Calculations on a neutral vacancy on the indium sublattice (site 2 of 3) in trigonal GaIn3N4 [P3m1] (calculated in a cell of 32 atoms) with PBE yield a mean outward shift of the defect site's first shell of neighbours of 0.201 Å and a largest shift of a host atom of 0.324 Å.

Calculations on aluminum incorporated on the gallium sublattice (site 3 of 4) in rhombohedral As5Ga6Sb [R3] (on 1 of 12 sublattice sites) with PET-OMat-S+D3(BJ) (machine-learned potential) yield a substitution energy of -0.23 eV.

Calculations on Ga substituting for Al in Nb3AlC2 [P63/mmc] (16.7% Ga) with PBEsol yield a density of states within about 0.4 eV of the Fermi level of 0.296 states/eV per atom.

Calculations on indium incorporated on the tin sublattice (site 2 of 3) in orthorhombic Si5Sn3 [Amm2] (on 1 of 12 sublattice sites) with r2SCAN yield a substitution energy of 0.14 eV.

With SevenNet-0 (machine-learned potential), we obtain for monoclinic CoFe2Ni (010) [Cm] (7.5 Å thick film) a surface energy of 2.37 J/m2.

With PBEsol, we obtain for a neutral vacancy on the zirconium sublattice (next to 6 N) in monoclinic CHf3N4Zr2 [Cm] (calculated in a cell of 30 atoms) a mean outward shift of the defect site's first shell of neighbours of 0.090 Å and a largest shift of a host atom of 0.105 Å.

Calculations on nickeline (NiAs) [P63/mmc] with PW91 yield a density of states within about 0.4 eV of the Fermi level of 0.562 states/eV per atom.

With PBE+D3(BJ), we obtain for trigonal MgSe2Zn (11-20) [P3m1] (4.1 Å thick film) an ionization energy of 6.26 eV.

With PET-OMat-S (machine-learned potential), we obtain for monoclinic Co2IrNi4PtSi8 [Pm] a shear modulus (Hill average) of 75.47 GPa, a Young's modulus (Hill average) of 198.1 GPa, a highest zone-centre vibration of the computed cell of 421.7 cm⁻¹, an energy of mixing from CoPtNi2Si4 and CoIrNi2Si4 in the P21/m structure of -1.995 meV/atom, a Poisson's ratio (Hill average) of 0.312 and a longitudinal speed of sound in a polycrystal of 5.956 km/s.

Calculations on orthorhombic Al2AsGaP2 (010) [Imm2] (11.7 Å thick film) with HSE06@PBE yield a theoretical smallest direct gap of 2.320 eV.

Experimentally, SnO (P4/nmm) has a formation enthalpy of -285.8 kJ/mol, or -1.481 eV/atom (298 K, Barin thermochemical tables). With MACE-MPA-0 (machine-learned potential), we obtain for α-SnO [P4/nmm] (remark: doubtful: it includes the strain energy of another functional's geometry) an energy of formation of -1.39 eV/atom.

With PBEsol, we obtain for monoclinic GeSi2 [C2/m] a lattice constant a of 12.92 Å, a lattice constant b of 3.908 Å, a lattice constant c of 5.510 Å, a density of 3.398 g/cm³, a mean distance to the nearest neighbour of 2.368 Å and a β of the conventional cell of 115.2 °.